Simulation summary

CsAlTe₂ (C2/c, monoclinic) was studied in LC-ωPBE, where its volume equals 41.4 Å³ per atom.

Within rVV10, InSb3SSe5 (Cm) is found to have a volume of 27.4 Å³ per atom.

Within HSE, SrCu₂O₂ (I4₁/amd, tetragonal) is found to have a volume of 14.8 Å³ per atom.

gallium vanadate (P2/c, monoclinic) was studied in GGA-PBEsol, where its volume equals 9.6 Å³ per atom.

NiW₃B₄ (Cm, monoclinic) was studied in r2SCAN+rVV10, where its volume equals 9.9 Å³ per atom.

Pt₂CuAl₂ (P3m1, trigonal) was studied in MS-PBEl, where its volume equals 15.6 Å³ per atom.

Within HISS+SOC, Sc₂Au₃Zn (P3̄m1, trigonal) is found to have a volume of 18.1 Å³ per atom.

Within GGA-PBEsol, Nb₆PtAl (Pm3̄, cubic) is found to have a volume of 16.9 Å³ per atom.

GaAl₂N₂P (Cm, monoclinic) ((100)-plane biaxial strain: +2.4%) was studied in MS0, where its volume equals 13.9 Å³ per atom.

Ga₂AlP₃ (I4̄m2, tetragonal) ((001)-plane biaxial strain: -0.75%) was studied in r²SCAN, where its volume equals 20.1 Å³ per atom.

wurtzite boron phosphide (P6₃mc, hexagonal) (-3.6% uniaxial strain parallel to [0001]) was studied in LDA, where its volume equals 11.0 Å³ per atom. In experiments on unstrained BP (F-43m), the volume is 11.68 Å³/atom (diffraction).

Within LDA, V2Ru (P-3m1) is found to have a volume of 12.7 Å³ per atom.

La₂CoGe (R3m, rhombohedral) was studied in r2SCAN+rVV10, where its volume equals 28.5 Å³ per atom.

KAgAsCl6 (C2) was studied in SevenNet-l3i5 (machine-learned potential), where its volume equals 30.1 Å³ per atom.

Within LDA, chalcopyrite AuInTe₂ is found to have a volume of 32.5 Å³ per atom.

Within PET-OMAD-S (machine-learned potential), Ag5PdSn2 (I4/mmm) is found to have a volume of 17.7 Å³ per atom.